{"compound": "B7N6As", "space_group": "R3m, No. 160", "method": "GGA-PBEsol", "remark": "without LO-TO splitting", "highest phonon wavenumber at q = 0 (without LO–TO splitting) [1/cm]": 1255}
{"compound": "BaAl2PbO6", "space_group": "R-3, No. 148", "method": "r²SCAN+rVV10", "harmonic average of the effective mass of holes over crystal directions [mₑ]": 1.571}
{"compound": "Bi2WO6", "space_group": "Aea2", "system": "-1.5% uniaxial strain along [010]", "method": "r²SCAN+SOC", "cell volume per atom [Å³ per atom]": 14, "observed": "unstrained Bi2WO6 (Pca21): volume 13.53 Å³/atom (296 K, diffraction)"}
{"compound": "AlB2-type MgB2", "system": "-3% uniaxial strain along [11-20]", "method": "mBEEF", "density of electronic states g(E) within roughly 0.2 eV on either side of the Fermi level [states/eV per atom]": 0.207, "⟨vF⟩ [10⁵ m/s]": 8.799, "applied uniaxial stress (σ > 0 for tension) [GPa]": -11.94}
{"compound": "LaAuZnAs2", "space_group": "P3m1, No. 156", "method": "r²SCAN+D3(BJ)-ATM", "cell volume per atom [Å³ per atom]": 22}
{"compound": "TiZnGe", "space_group": "P-6m2, No. 187", "method": "SevenNet-l3i5 (machine-learned potential)", "frequency of the lowest Γ-point optical mode (negative values denote imaginary frequencies) [1/cm]": 94.20}
{"compound": "L12 ZrPt3", "space_group": "Pm-3m", "system": "-1.5% biaxial strain in the (001) plane", "method": "r²SCAN", "ρ_calc [g/cm3]": 17.54, "mean nearest-neighbour distance [angstrom]": 2.801, "shortest Pt–neighbor distance in the first coordination shell [angstrom]": 2.801, "largest Pt–ligand distance in the first coordination shell [angstrom]": 2.844, "perpendicular strain ε⊥ along the (001) normal [%]": 1.470}
{"compound": "Cu2HgSiS4", "space_group": "I-42m, No. 121", "method": "LDA", "C13 [GPa]": 79.76, "C33 [GPa]": 116.2, "C44 [GPa]": 41.80, "Voigt-Reuss-Hill Poisson ratio ν_VRH": 0.347, "longitudinal wave speed cL in a polycrystal [km s⁻¹]": 4.990, "isotropic aggregate VS [km s⁻¹]": 2.416}
{"compound": "RbKS5", "space_group": "Cm, No. 8", "method": "GGA-PBEsol", "static relative permittivity": 6}
{"compound": "Cd3HgZn2Te3Se3", "space_group": "Cm, No. 8", "method": "GGA-PBEsol", "K0 [GPa]": 49}
{"compound": "Sc2AuZn", "space_group": "P4/mmm, No. 123", "method": "GGA-PBEsol", "K0 [GPa]": 102}
{"compound": "LuCoC2", "space_group": "Amm2, No. 38", "system": "+2.25% shear strain between [001] and [010]", "method": "PBEsol+DMFT", "largest screened d-shell local moment in the paramagnetic phase [μ_B]": 0.113, "largest instantaneous d-shell magnetic moment [μ_B]": 1.420, "mass enhancement factor": 1.258}
{"compound": "MgNbCo2", "space_group": "P4/mmm, No. 123", "method": "PET-OMat-S (machine-learned potential)", "frequency of the lowest Γ-point optical mode (negative values denote imaginary frequencies) [1/cm]": 157.1}
{"compound": "CoCu", "space_group": "Pm-3m, No. 221", "method": "HISS", "net magnetization [μB/atom]": 1.2}
{"compound": "Cs2NaGaH6", "space_group": "Fm-3m, No. 225", "system": "on the lattice of Cs2NaInH6", "method": "r²SCAN+D3(BJ)", "calculated energy gap [eV]": 1.4}
{"compound": "GaNbO4", "space_group": "F-43m, No. 216", "method": "HSE", "calculated direct gap Eg,dir [eV]": 6.576}
{"compound": "LiVF6", "space_group": "C2/m, No. 12", "system": "-1.2% uniaxial strain along [001]", "method": "GGA-PBEsol", "static relative permittivity": 8}
{"compound": "Ta2Ni", "space_group": "I4/mmm, No. 139", "method": "HSE12s", "cell volume per atom [Å³ per atom]": 15, "observed": "Ta2Ni (I4/mcm): volume 15.55 Å³/atom (diffraction)"}
{"compound": "Pt2CuAl", "space_group": "P4/mmm, No. 123", "method": "r²SCAN", "formation energy from the elements [eV per atom]": -0.7}
{"compound": "CsErS2", "space_group": "R-3m, No. 166", "method": "PBEsol+SOC", "highest spin moment of any atom [μ_B]": 2.602, "largest orbital moment magnitude on any atom [μ_B]": 3.154}
{"compound": "Y3Ru2Cd", "space_group": "P4/mmm, No. 123", "method": "GAM", "density of electronic states g(E) within roughly 0.2 eV on either side of the Fermi level [states/eV per atom]": 0.714}
{"compound": "BiSb3Se6", "space_group": "Cm, No. 8", "method": "r²SCAN+D3(BJ)", "K0 [GPa]": 29}
{"compound": "Ag4C2SO5", "space_group": "Pm, No. 6", "method": "r²SCAN", "average nearest-neighbor distance for oxygen atoms [angstrom]": 1.275, "average nearest-neighbor distance for sulfur atoms [angstrom]": 1.795}
{"compound": "Ba2LuPO6", "space_group": "Fm-3m, No. 225", "system": "+0.8% biaxial strain in the (001) plane", "method": "PBEsol+D3(BJ)", "cell volume per atom [Å³ per atom]": 12}